Calculated properties

Task: estimate the DFT (PBEsol) result for Pt5Pd2NiSi8 [Pm, monoclinic] (uniaxial ε_[010] = +2.4%, ε⊥ = 0).
Answer: DOS within ~0.4 eV of EF 0.282 states/eV per atom

Task: estimate the DFT (PBE) result for CdI2-type rhodium ditelluride.
Answer: min. optical phonon freq. at Γ (imag. as negative) 109.6 cm⁻¹

Q: What does DFT (PBE) give for BST 50/50 [Amm2, orthorhombic] (uniaxial ε_[010] = +3%, ε⊥ = 0)?
A: The strain energy is 8.366 meV atom⁻¹ and the σ_uniaxial (tensile > 0) is 6.897 GPa.

Task: estimate the Stillinger-Weber (force field) result for HgCd2S3 [P63mc].
Answer: V/N 24.9 Å^3/atom

Q: What does DFT (PBEsol) give for Ta5NbC3N3 [Imm2, orthorhombic]?
A: The V/N is 11.6 Å^3/atom.

Task: estimate the DFT-LDA result for ordered Ba0.5Sr0.5O [R-3m, rhombohedral] (+0.75% [0001]/[11-20] shear strain).
Answer: static dielectric constant 30.0

Task: estimate the DFT (PBE) result for HfCo2 [Fd-3m, cubic] (under 6 GPa).
Answer: V/N 13.0 Å^3/atom
Measurements on HfCo2 (Fd-3m) at ambient pressure find a volume of 13.68 Å³/atom (diffraction).

Task: estimate the MACE-MPA-0+D3(BJ) (machine-learned potential) result for Hf3Zr2S3Se7 [P3m1].
Answer: formation energy from the elements -1.46 eV per atom

Task: estimate the DFT-LDA result for TaVC2 [P-6m2, hexagonal].
Answer: V/N 9.7 Å^3/atom

Task: estimate the DFT (PBE) result for a sheet of Nb3WS4Se4 (+2% uniaxial strain in its plane, at right angles to a shortest lattice vector).
Answer: DOS within ~0.2 eV of EF 0.604 states/eV per atom

Task: estimate the MACE-MPA-0 (machine-learned potential) result for SrYGaO4 [I4mm, tetragonal].
Answer: V/N 12.9 Å^3/atom

Task: estimate the DFT (PBE) result for InCuO [P-42m, tetragonal].
Answer: DOS within ~0.4 eV of EF 0.413 states/eV per atom